Simulation summary

With DFT-LDA, we obtain for FeCoNi2B4 (Pmm2) ((1,1) superlattice) a DOS near EF (about ±0.4 eV) of 0.500 states/eV per atom, a spin polarisation near the Fermi level of -5.55 % and a maximum local spin moment of 0.636 Bohr magnetons.
With GGA-PBE, we obtain for SrLaPd4Ge4 (Pmmn) ((2,2) superlattice) a DOS near EF (about ±0.4 eV) of 0.602 states/eV per atom.
Calculations on FePdNi2 (P4/mmm) with r²SCAN yield a DOS near EF (about ±0.4 eV) of 0.568 states/eV per atom, a spin polarisation near the Fermi level of -53.82 % and a maximum local spin moment of 3.451 Bohr magnetons.
Calculations on SrPdPt (Imma) ((1,1) superlattice) with r²SCAN yield a DOS near EF (about ±0.4 eV) of 0.462 states/eV per atom.
With r²SCAN, we obtain for NbW3 (R-3m) a DOS near EF (about ±0.4 eV) of 0.388 states/eV per atom.
Calculations on Fe2Pt4CuNi (Pmma) ((2,2) superlattice) with GGA-PBEsol yield a DOS near EF (about ±0.4 eV) of 0.887 states/eV per atom, a spin polarisation near the Fermi level of -51.00 % and a maximum local spin moment of 3.246 Bohr magnetons.
With GGA-PBEsol, we obtain for Sc2ZrAs2Se2 (Pmmm) a DOS near EF (about ±0.4 eV) of 0.364 states/eV per atom.
With r²SCAN, we obtain for Y2MnNiCo2 (Pmma) ((1,1) superlattice) a DOS near EF (about ±0.4 eV) of 0.766 states/eV per atom, a spin polarisation near the Fermi level of -45.66 % and a maximum local spin moment of 2.936 Bohr magnetons.
With r²SCAN, we obtain for Heusler Co2MnTi (Fm-3m) (remark: doubtful) a DOS near EF (about ±0.4 eV) of 0.376 states/eV per atom, a spin polarisation near the Fermi level of 66.42 % and a maximum local spin moment of 3.405 Bohr magnetons.
With DFT-LDA, we obtain for Li2AgBi (F-43m) a DOS near EF (about ±0.4 eV) of 0.106 states/eV per atom.
Calculations on HfZrNb2S8 (P2/m) with PBE+D3(BJ) yield a DOS near EF (about ±0.4 eV) of 0.386 states/eV per atom.
With DFT-LDA, we obtain for Co4AgAuZn2 (P21/m) ((2,2) superlattice) a DOS near EF (about ±0.4 eV) of 1.123 states/eV per atom, a spin polarisation near the Fermi level of -56.96 % and a maximum local spin moment of 1.364 Bohr magnetons.
With DFT-LDA, we obtain for AgLi2Sb (Fm-3m) (remark: doubtful: the cell's symmetry or starting geometry may have kept it from a lower structure) a DOS near EF (about ±0.4 eV) of 0.249 states/eV per atom.
With GGA-PBEsol, we obtain for Ba2TaSnO6 (Fm-3m) ((1,1) superlattice) a DOS near EF (about ±0.4 eV) of 0.174 states/eV per atom.
With GGA-PBE, we obtain for Ti2AgCu (P4mm) a DOS near EF (about ±0.4 eV) of 0.638 states/eV per atom.
With r2SCAN+rVV10, we obtain for YTaSiGe (Pc) ((2,2) superlattice) a DOS near EF (about ±0.4 eV) of 0.322 states/eV per atom.
Calculations on Cu2OS (P-4m2) with RPBE yield a DOS near EF (about ±0.4 eV) of 0.447 states/eV per atom.
With rSCAN, we obtain for Ru2NiPtGeSi3 (Pm) ((1,1) superlattice) a DOS near EF (about ±0.4 eV) of 0.250 states/eV per atom.
Calculations on IrPtCo2Si4 (Pm) ((2,2) superlattice) with r²SCAN yield a DOS near EF (about ±0.4 eV) of 0.288 states/eV per atom.
Calculations on HfZrCN (P3m1) with GGA-PBEsol yield a DOS near EF (about ±0.4 eV) of 0.321 states/eV per atom.
Calculations on hexagonal Ni3N with SCAN yield a DOS near EF (about ±0.4 eV) of 0.574 states/eV per atom.
With optB86b-vdW, we obtain for HfTiZr2N4 (P2/m) ((2,2) superlattice) a DOS near EF (about ±0.4 eV) of 0.365 states/eV per atom.
With WC, we obtain for WC-type NbN a DOS near EF (about ±0.4 eV) of 0.133 states/eV per atom.
Calculations on Y2In (P63/mmc) with vdW-DF2 (remark: doubtful) yield a DOS near EF (about ±0.4 eV) of 1.141 states/eV per atom.
With DFT-LDA, we obtain for Ti2TaNbCu2Ru2 (Pmm2) ((2,2) superlattice) a DOS near EF (about ±0.4 eV) of 0.736 states/eV per atom.
Calculations on PbSiGe2 (R3m) with PBE+D3(BJ) yield a DOS near EF (about ±0.4 eV) of 0.161 states/eV per atom.
With r2SCAN+D3(BJ), we obtain for TiSeS (P-3m1) ((4,4) superlattice) (remark: doubtful) a DOS near EF (about ±0.4 eV) of 0.204 states/eV per atom.
With GGA-PBE, we obtain for AgCuAl (I4mm) a DOS near EF (about ±0.4 eV) of 0.238 states/eV per atom.
Calculations on RuPtNi2Si2Ge2 (Pm) (1 + 1 superlattice) with GGA-PBEsol (remark: doubtful: the average over energy may be far from the value at the Fermi level itself, and can even change the other way) yield a DOS near EF (about ±0.4 eV) of 0.351 states/eV per atom.
Calculations on PdCuSn2 (Pmma) with GGA-PBE yield a DOS near EF (about ±0.4 eV) of 0.396 states/eV per atom.
Calculations on MoRu2Co (P-6m2) with DFT-LDA yield a DOS near EF (about ±0.4 eV) of 1.185 states/eV per atom, a spin polarisation near the Fermi level of 0.52 % and a maximum local spin moment of 0.841 Bohr magnetons.
With GGA-PBE, we obtain for Co (Fm-3m) a DOS near EF (about ±0.4 eV) of 1.141 states/eV per atom, a spin polarisation near the Fermi level of -69.38 %, a maximum local spin moment of 1.680 Bohr magnetons, a Drude plasma energy ħω_p averaged over directions of 7.444 eV and a ⟨ρλ⟩ (orientational average) of 4.577 10⁻¹⁶ Ω m². In experiments on Co (P63/mmc), the plasma energy is 3.97 eV (Drude fit by eye to infrared optical constants) and the product of resistivity and mean free path is 12.2 10⁻¹⁶ Ω m² (film, by Fuchs' model, Fuchs-Sondheimer fit of resistivity against thickness). In experiments on Co (cubic close-packed (fcc), nanocrystalline, Fm-3m), the ordered moment is 1.8 μB (film, 21.6 nm, for Co, 300 K, SQUID magnetometry).